{"formula": "TiNb3Se8", "sg": "P-3m1", "xc": "r2SCAN+D3(BJ)", "V/N [Å3/atom]": 21.9}
{"formula": "β-Li3PO4", "sg": "Pmn2_1", "case": "-1% [100] uniaxial strain", "xc": "GGA-PBEsol", "calculated Eg (direct) [eV]": 6.057, "experiment": "unstrained Li3PO4 (γ, Pnma): band gap 8.0 eV (single crystal)"}
{"formula": "La2HfRh4Sn3", "sg": "P-4m2", "xc": "GGA-PBEsol", "density of electronic states g(E) within roughly 0.2 eV on either side of the Fermi level [states/eV per atom]": 0.619}
{"formula": "Zr2Co2Sn", "sg": "P4/mbm", "case": "+1.5% uniaxial strain along [001]", "xc": "r²SCAN", "density of electronic states g(E) within roughly 0.2 eV on either side of the Fermi level [states/eV per atom]": 0.794, "strain energy [meV atom⁻¹]": 1.408, "axial stress under uniaxial loading (tensile positive) [GPa]": 1.712}
{"formula": "MgZnGeSiAs4", "sg": "I-4", "xc": "r2SCANh", "calculated band gap [eV]": 1.81}
{"formula": "W2SSeTe2", "sg": "P3m1", "xc": "HSE06+D3(BJ)", "calculated band gap [eV]": 0.91}
{"formula": "Ag2Cu4Al", "sg": "Imm2", "xc": "PET-OMAD-S (machine-learned potential)", "compression modulus [GPa]": 130}
{"formula": "C8H9NOS", "sg": "P-1", "case": "at 4.5 GPa", "xc": "GW (G0W0@r2SCAN)", "calculated band gap [eV]": 5.32}
{"formula": "HfSn2PtS8", "sg": "P3m1", "case": "ε_biax = +2.4% in the (0001) plane", "xc": "HSE", "photon energy at which the absorption coefficient reaches 10 μm⁻¹ [eV]": 2.438, "reflectance at 589 nm [%]": 31.46, "index of refraction at 589 nm": 3.542, "extinction coefficient κ (λ = 589 nm)": 0.207, "index of refraction at 193 nm": 2.496, "extinction coefficient κ (λ = 193 nm)": 1.847}
{"formula": "InGaCrAlO6", "sg": "R3", "case": "120° spiral magnetic order", "xc": "HSE", "maximum spin magnetic moment on a single atom [μ_B]": 2.425, "ΔE relative to the FM-initialised state [meV per Cr atom]": 0.333}
{"formula": "MgZnMo2N4", "sg": "P-3m1", "xc": "PBEsol+DMFT", "calculated band gap [eV]": 1.06}
{"formula": "MgLa3N", "sg": "Pmmm", "case": "ε_biax = -2% in the (010) plane", "xc": "PET-OMat-S (machine-learned potential)", "strain energy [meV atom⁻¹]": 5.381, "average of the two in-plane principal stresses (tension taken as positive) [GPa]": -1.519}
{"formula": "CrFe6Ge6", "sg": "P6/mmm", "xc": "r²SCAN", "net spin moment [μB/atom]": 1.28}
{"formula": "6H-ZnS", "sg": "P63mc", "case": "+3% uniaxial strain along [11-20]", "xc": "SCAN", "electron band mass [m_e]": 0.19, "experiment": "unstrained ZnS (phase not stated): electron mass 0.28 m_e (at Γ)"}
{"formula": "MgAl", "sg": "C2/m", "case": "on the lattice of MgGa", "xc": "HSE", "density of electronic states g(E) within roughly 0.2 eV on either side of the Fermi level [states/eV per atom]": 0.395}
{"formula": "VCrMnGe", "sg": "F-43m", "xc": "GGA-PBEsol", "remark": "doubtful", "net spin moment [μB/atom]": 0.48}
{"formula": "LiHS", "sg": "Pmc2_1", "xc": "evGW0@r2SCAN", "calculated band gap [eV]": 6.33}
{"formula": "KIrS2", "sg": "P63/mmc", "xc": "r²SCAN", "elastic-constant Debye temperature TD [K]": 320.6}
{"formula": "ZnGa2O4 spinel", "case": "(001) plane strained biaxially by +1.5%, remaining dimensions unchanged", "xc": "GGA-PBEsol", "remark": "doubtful", "orientationally averaged effective hole mass (harmonic average) [m_e]": 1.639}
{"formula": "BaSnS3", "sg": "Cmcm", "xc": "r2SCAN+SOC", "electron band mass [m_e]": 0.18}
{"formula": "AuInS2", "sg": "P4_2/m", "case": "ε_biax = -0.5% in the (001) plane", "xc": "GGA-PBEsol", "remark": "doubtful: it relaxed to a cell whose proportions differ from the given one's by over 8%", "electron band mass [m_e]": 0.90}
{"formula": "TeSeO4", "sg": "Ima2", "case": "ε_biax = -3% in the (100) plane", "xc": "r²SCAN", "V/N [Å3/atom]": 14.7, "experiment": "unstrained TeSeO4 (P1): volume 15.14 Å³/atom (diffraction)"}
{"formula": "Sn2VTe4", "sg": "P-1", "xc": "r²SCAN", "V/N [Å3/atom]": 30.1}
{"formula": "Ti2SiGeO8", "sg": "I-4m2", "case": "on the lattice of Zr2SiGeO8", "xc": "r²SCAN", "orientationally averaged effective hole mass (harmonic average) [m_e]": 2.667, "optical transition energy (median) [eV]": 5.216}
{"formula": "RbRuO3", "sg": "P21/c", "xc": "GGA-PBEsol", "remark": "not the ground state; doubtful", "maximum spin magnetic moment on a single atom [μ_B]": 0.110}
{"formula": "PdCu", "sg": "Pnma", "xc": "GGA-PBEsol", "V/N [Å3/atom]": 13.1, "experiment": "PdCu (Pm-3m): volume 13.34 Å³/atom (diffraction)"}
{"formula": "Hf3VO8", "sg": "P-4m2", "xc": "GGA-PBEsol", "E_form [eV/atom]": -3.13}
{"formula": "Ga4As3Bi", "sg": "P-43m", "xc": "GFN1-xTB (tight binding)", "compression modulus [GPa]": 48}
{"formula": "Rh5InAl4", "sg": "P4/mmm", "xc": "r²SCAN", "V/N [Å3/atom]": 13.9}
{"formula": "Ga5Al3Sb6As2", "sg": "Cm", "xc": "HLE17", "calculated band gap [eV]": 0.47}
{"formula": "Zn4Se2STe", "sg": "I-42m", "xc": "GGA-PBEsol", "E_form [eV/atom]": -0.62}
{"formula": "PbMgS2", "sg": "P3m1", "case": "at 4 GPa", "xc": "r²SCAN", "V/N [Å3/atom]": 25.9}